## Nb3NiSi2 (Pnma)
r²SCAN results
cell volume per atom: 15.3 Å³/atom

## LaYIn4 (P6/mmm)
r²SCAN results
cell volume per atom: 26.7 Å³/atom

## Cu2ZnO2 (P212121)
r²SCAN results
cell volume per atom: 13.1 Å³/atom

## CuCoF3 (C2/m)
r²SCAN+U results
cell volume per atom: 11.5 Å³/atom

## Zr3Pt2 (I4/mmm)
r²SCAN results
cell volume per atom: 19.5 Å³/atom

## Mo4N3 (Imm2)
r²SCAN+rVV10 results
cell volume per atom: 11.1 Å³/atom

## BaCu3NbO5 (P-1)
r²SCAN results
cell volume per atom: 15.6 Å³/atom

## Ge2WO5 (Cc)
r²SCAN results
cell volume per atom: 14.2 Å³/atom

## V2MoO7 (P21)
r²SCAN+U+rVV10 results
cell volume per atom: 10.5 Å³/atom

## Co2HfSnO6 (R3)
r²SCAN+U+rVV10 results
cell volume per atom: 11.4 Å³/atom

## Sr3O(OH)4 (P-3m1)
r²SCAN+rVV10 results
cell volume per atom: 13.5 Å³/atom

## Fe2O2(OH)2·H2O (P21)
r²SCAN+U+rVV10 results
cell volume per atom: 7.9 Å³/atom

## Sc2GeS5 (C2/m)
r²SCAN+rVV10 results
cell volume per atom: 21.8 Å³/atom

## MgSc2O4 (P-1)
r²SCAN+U results
cell volume per atom: 11.2 Å³/atom

## PtGaTaTe5 (P-3)
r²SCAN+rVV10 results
cell volume per atom: 28.2 Å³/atom

## HfZrMn4 (R3m)
r²SCAN results
cell volume per atom: 16.1 Å³/atom

## Mn2Au3Si (P21/m)
r²SCAN results
cell volume per atom: 18.0 Å³/atom

## YCo4Ir (P-6m2)
r²SCAN results
cell volume per atom: 14.7 Å³/atom

## Co3Cu5 (P4/mmm)
r²SCAN results
cell volume per atom: 11.2 Å³/atom

## Mg2(CH2O2N)(BO3) (Ama2)
r²SCAN+rVV10 results
cell volume per atom: 13.1 Å³/atom

## ZrC2N4 (P21/c)
r²SCAN+rVV10 results
cell volume per atom: 9.6 Å³/atom

## zircon-type neodymium chromate(V)
r²SCAN+U results
cell volume per atom: 14.3 Å³/atom
measured: volume 14.26 Å³/atom (diffraction)

## Ca38Mn7Bi15N15 (P4/mmm)
PBEsol results
cell volume per atom: 21.5 Å³/atom

## calcite-type SrCO3 (R-3c)
r²SCAN results
cell volume per atom: 14.4 Å³/atom
measured: SrCO3 (Pnma): volume 12.95 Å³/atom (diffraction)

## LiPN2 (Pca21)
r²SCAN results
cell volume per atom: 9.3 Å³/atom
measured: LiPN2 (I-42d): volume 9.31 Å³/atom (diffraction)

## BiSbSe4 (P1)
r²SCAN+rVV10 results
cell volume per atom: 28.5 Å³/atom

## Y3MoN5 (P-1)
r²SCAN results
cell volume per atom: 14.9 Å³/atom

## Cu2O(SeO4) (C2/m)
r²SCAN+rVV10 results
cell volume per atom: 12.4 Å³/atom

## full-Heusler Co2FeGe
r²SCAN results
cell volume per atom: 11.6 Å³/atom

## Hf3TiN5 (Cm)
r²SCAN results
cell volume per atom: 12.2 Å³/atom

## AgHf2BO6 (P-1)
r²SCAN results
cell volume per atom: 11.6 Å³/atom

## Pb4Fe3ScO4(BO3)4 (P21/c)
r²SCAN+U+rVV10 results
cell volume per atom: 12.7 Å³/atom